Simulation summary

## ZnSiN2 (P-6m2)
LDA (VWN) results
density of states within about 0.2 eV of the Fermi level: 0.273 states/eV per atom
mean Fermi velocity: 5.098 10⁵ m/s

## rhombohedral RuNi (No. 166)
DFT (PBE) results
density of states within about 0.2 eV of the Fermi level: 1.375 states/eV per atom
mean Fermi velocity: 3.576 10⁵ m/s
energy relative to the P3m1 structure: 13.94 meV/atom

## rock salt CrC
DFT (PBE) results
net magnetic moment: 0.70 μB per atom

## orthorhombic Ca₂Ni₃O₅ (No. 71)
CHGNet 0.3.0 (machine-learned potential) results
remark: without LO-TO splitting
highest zone-center phonon frequency: 503 cm⁻¹

## 1T-SnSe2 (P-3m1), -1.5% uniaxial strain along [1-100]
PBE+D3(BJ) results
mean transverse strain: 0.478 %

## orthorhombic Co₃NiSi₈ (No. 47), uniaxial strain ∥ [001]: +2%
GFN1-xTB (tight binding) results
energy relative to the unstrained cell: 1.732 meV/atom
uniaxial stress, positive in tension: 2.161 GPa

## monoclinic In₃GaN₃As (No. 6), uniaxial strain ∥ [100]: -2.4%
DFT (PBEsol) results
volume: 16.8 Å³ per atom

## rhombohedral MnAg (No. 166)
PET-OMat-S (machine-learned potential) results
remark: not the ground state
bulk modulus: 82 GPa

## cubic V₄AlTe₈ (No. 216)
SevenNet-l3i5 (machine-learned potential) results
lowest optical phonon at the zone centre (negative if imaginary): 47.17 cm⁻¹

## trigonal Pd₂Co₂SeSTe₂ (No. 156)
DFT (PBE) results
volume: 17.8 Å³ per atom

## rhombohedral MgSi₂ (No. 166), uniaxial strain ∥ [0001]: +1.6%
DFT (PBEsol) results
lattice constant a: 3.708 Å
lattice constant c: 14.50 Å
density: 2.323 g/cm³
mean distance to the nearest neighbour: 2.537 Å
shortest distance from Si to its first shell of neighbours: 2.372 Å
longest distance from Si to its first shell of neighbours: 2.372 Å

## trigonal TiS₂ (No. 164)
PBE+D3(BJ) results
bulk modulus: 46 GPa
observed: bulk modulus 45.9 GPa (by x-ray diffraction under pressure)